Simulation summary

- magnesium cobalt oxide MgCoO₂ in R3̄m: PET-OMat-S (machine-learned potential) arithmetic mean of the Voigt and Reuss shear moduli 102.4 GPa, aggregate Young's modulus Y (VRH) 248.6 GPa, elastic constant C11 289.7 GPa, elastic constant C12 78.21 GPa, elastic constant C13 66.63 GPa, elastic constant C33 301.1 GPa
- TiMo in Cmmm: DFT (LDA) average volume per atom 15.0 Å³/atom
- Na₄SeSO₈ in F222, uniaxial [100] strain of -2.4%: r2SCAN+D3(BJ) average volume per atom 12.7 Å³/atom
- indium telluride InTe in R3m: PBE+D3(BJ) crystallographic density Dx 5.723 g/cm3, ⟨dNN⟩ 2.825 Å, length of lattice vector a 4.323 Å, lattice parameter c 26.07 Å, ⟨dNN⟩ (Te site, 3-fold coordination) 2.861 Å [observed: InTe (I4/mcm): density = 6.29 g/cm³ (298 K)]
- Cd₂AsCl in P6̄m2: DFT (LDA) average volume per atom 22.8 Å³/atom
- Ge₃S₂Te₃Se, atomically thin sheet: DFT-PBEsol ⟨dNN⟩ 2.539 Å, thickness between the outermost atoms 3.524 Å, length of lattice vector a 6.246 Å, unit-cell edge length b 10.76 Å, ⟨dNN⟩ (Ge site, 6-fold coordination) 2.629 Å
- hexagonal HfB₂, (0001) plane strained biaxially by +0.8%: PW91 N(E) within ~0.2 eV of EF 0.104 states/eV per atom, ΔE vs. the undeformed cell 2.128 meV atom⁻¹, mean in-plane normal stress in the tension-positive convention 4.658 GPa
- half-Heusler YNiBi in F-43m: r2SCAN+rVV10 (remark: without LO-TO splitting) highest optical phonon frequency at Γ 185 cm⁻¹
- beryllium lead nitride BePbN₂ in P6̄m2: DFT (LDA) (remark: doubtful) lowest q = 0 optical phonon frequency ν_opt (minus sign if imaginary) -337.2 cm⁻¹
- In₅N₂P₃ in Cm: DFT-r2SCAN length of lattice vector a 6.778 Å, unit-cell edge length b 3.913 Å, lattice parameter c 16.34 Å, crystallographic density Dx 5.379 g/cm3, ⟨dNN⟩ 2.326 Å, interaxial angle β in the conventional cell 97.94 °
- HfMo2N3 in P-3m1: SevenNet-0 (machine-learned potential) (remark: doubtful: it relaxed to a cell whose proportions differ from the given one's by over 8%) average volume per atom 10.7 Å³/atom
- Ge₂SiC₂ in R3m: DFT (LDA) N(E) within ~0.2 eV of EF 0.238 states/eV per atom
- yttrium aluminum silicide Y₂AlSi₂ in Immm, (001) plane strained biaxially by +1.5%: DFT-r2SCAN computed bandgap 0.00 eV
- alpha-Si₃N₄ in P31c, uniaxial [0001] strain of -1.2%: GFN1-xTB (tight binding) computed bandgap 4.67 eV [observed: unstrained Si3N4 (P31c): optical gap = 5.6 eV (powder, diffuse reflectance edge)]
- ordered Hf₀.₅Ti₀.₅NiSi₂ in Pm: DFT-PBE length of lattice vector a 5.919 Å, unit-cell edge length b 2.920 Å, lattice parameter c 6.666 Å, crystallographic density Dx 6.575 g/cm3, ⟨dNN⟩ 2.430 Å, interaxial angle β in the conventional cell 90.27 °
- vanadium selenide VSe₂, atomically thin sheet, at the lattice parameters of VS₂: LDA (VWN) maximum local spin moment 0.560 Bohr magnetons
- TiWS₃Se in P3m1, at the lattice parameters of WZrS₃Se: DFT-r2SCAN N(E) within ~0.2 eV of EF 0.325 states/eV per atom
- beta-Zn2V2O7 in C2/m, at 12 GPa: PET-OMAD-S (machine-learned potential) average volume per atom 10.9 Å³/atom [observed: Zn2V2O7 (C2/m) at ambient pressure: volume = 12.71 Å³/atom (diffraction)]
- Mg₃Sc intermetallic in P6₃/mmc: DFT-r2SCAN (remark: doubtful) N(E) within ~0.2 eV of EF 0.683 states/eV per atom
- WTa2 in P-3m1: DFT-PBEsol average volume per atom 17.4 Å³/atom
- ordered SnSe₁.₂₅S₀.₇₅ in Cm, uniaxial [100] strain of -0.5%: r2SCAN+D3(BJ) (remark: doubtful) hole effective mass mh* harmonically averaged over directions 0.683 m0
- SnHfSeS₃, atomically thin sheet, uniaxially strained by +2% along a shortest lattice vector: DFT-HSE06 computed bandgap 0.86 eV
- Bi3Se2S in P-3m1: DFT-PBEsol E_f -0.20 eV atom⁻¹
- zinc-blende BP: DFT (LDA) computed minimum direct energy gap 3.470 eV [observed: BP (F-43m): smallest direct gap = 4.25 eV (film, photo- and electroreflectance)]
- barium lead sulfide BaPbS₂ in R3̄m, uniaxial [112̄0] strain of -1%: DFT-PBEsol lattice parameter c 21.28 Å, crystallographic density Dx 5.889 g/cm3, ⟨dNN⟩ 3.037 Å, minimum distance from Pb to its nearest neighbors 3.010 Å, largest Pb–ligand distance in the first coordination shell 3.020 Å, average lateral strain 0.326 %
- magnesium yttrium vanadium oxide Mg₂YVO₆ in Cc: DFT-PBE computed minimum direct energy gap 2.265 eV
- InSb₃Se₄Te₂, atomically thin sheet: DFT-PBEsol ⟨dNN⟩ 2.819 Å, thickness between the outermost atoms 7.058 Å, length of lattice vector a 4.078 Å, unit-cell edge length b 7.029 Å, ⟨dNN⟩ (In site, 6-fold coordination) 2.901 Å
- gallium niobium sulfide GaNbS₄ in R3̄m: DFT-PBE computed bandgap 0.00 eV
- TaTi4C5 in I4/mmm, +1.6% biaxial strain in the (100) plane: DFT-PBE average volume per atom 10.7 Å³/atom
- lithium cadmium fluoride LiCdF₃ in Pm3̄m: BLYP E_f -2.28 eV atom⁻¹
- YNbCoAu intermetallic in Amm2, uniaxial [001] strain of -1.5%: DFT (LDA) N(E) within ~0.2 eV of EF 0.541 states/eV per atom, avg. Fermi velocity vF 3.396 10⁵ m/s
- In2GaAlO6 in R3: HSE03 computed minimum direct energy gap 3.751 eV